When monoclinic Ta6Mo (C2/m) is calculated with r²SCAN+rVV10, the formation energy is -0.1 eV per atom.
When orthorhombic CaNiSi2 (Cmcm) is calculated with r²SCAN, the elongation of the equilibrium shape is 1.03, the flatness of the equilibrium shape is 1.17, the share of the equilibrium shape on its main form of face is 31 %, the mean surface energy of the equilibrium shape is 1.23 J/m², the formation energy of a 5 nm particle is -0.452 eV per atom and the sphericity of the equilibrium shape is 0.96.
We ran r²SCAN on tetragonal Ce5Si3 (I4/mcm) and found that its shear modulus is 38 GPa and its Young's modulus is 94 GPa.
We ran r²SCAN+rVV10 on orthorhombic PtCd7Sb16 (I222) and found that its formation energy is 0.0 eV per atom.
We ran r²SCAN on a (0 1 1) slab of orthorhombic Sc2W3Si4 (Pnma) and found that its work function is 4.3 eV.
We ran HSE on tetragonal CuIn5S8 (P-42m) and found that its calculated band gap is 1.5 eV. Experimentally, CuIn5S8 (alloy, Fd-3m) has a band gap of 1.35 eV (0 K, intrinsic resistivity and Hall effect).
We ran DD-r²SCANH with spin-orbit coupling on BaZn2O3 (Cmc21) and found that its calculated band gap is 4.6 eV.
When a (0 2 1) slab of monoclinic Cu2ZnGeTeS3 (Cm) is calculated with r²SCAN+rVV10 (remark: may be polar), the surface energy is 0.6 J/m².
When tetragonal FePd2Pt5 (I4/mmm) is calculated with r²SCAN, the volume is 15 Å³ per atom.
When boron in an interstitial position (B_i) in triclinic Hf7SiO16 (P1) is calculated with SCAN, the volume that one added B atom takes up is 18.7 Å³.
We ran r²SCAN on MnFeAl4 (P4/mmm) (no spin) and found that its density is 4.77 g/cm³, its cohesive energy is 3.87 eV/atom and its states at Fermi level is 1.206 per eV per atom.
When trigonal Ti3NbIn2N2 (P3m1) is calculated with LDA, the bulk modulus is 167 GPa.
When α-zinc molybdate is calculated with r²SCAN, of the electrons alone, at long wavelengths, the refractive index is 1.883 and the birefringence is 0.063.
When orthorhombic Ho2CoC (Immm) is calculated with r²SCAN (remark: 4f moments left out), the largest atomic moment is 1.15 μB, the magnetisation is 0.00 T, the size of the spin polarisation at Fermi level is 0.00 % and the lead of parallel spins over the best other order is -32 meV per magnetic atom.
When hexagonal NaSnN (P63mc) is calculated with r²SCAN+rVV10, the bulk modulus is 62 GPa.
When tetragonal Ta3Tc (P4/mmm) is calculated with r²SCAN, the elongation of the equilibrium shape is 1, the flatness of the equilibrium shape is 1, the mean surface energy of the equilibrium shape is 3.02 J/m², the formation energy of a 5 nm particle is 0.082 eV per atom and the sphericity of the equilibrium shape is 0.96.
When monoclinic Mg2Zr3O8 (C2/m) is calculated with DD-r²SCANH with spin-orbit coupling, the calculated band gap is 6.7 eV.
When a (0 1 0) slab of orthorhombic BaPtBi (Pnma) is calculated with r²SCAN+rVV10, the surface energy is 0.7 J/m².
We ran r²SCAN on Ti6MnRu5 (Immm) and found that its net magnetic moment is 0.0 μB per atom.
When the (221) surface of B2 RuGa (Pm-3m) is calculated with r²SCAN, the surface energy is 2.1 J/m².
When orthorhombic Sr3Hg2Tl (Cmmm) is calculated with r²SCAN+rVV10, the formation energy is -0.6 eV per atom.
We ran r²SCAN on monoclinic Gd7ScNb8O32 (C2) and found that its volume is 12 Å³ per atom.
We ran RPBE on a (0 1 0) slab of orthorhombic Ho2PSe (Pmmn) and found that its adsorption energy of N by RPBE is 0.16 eV.
When trigonal In2Te (P-3m1) is calculated with r²SCAN+rVV10, the net magnetic moment is 0.0 μB per atom.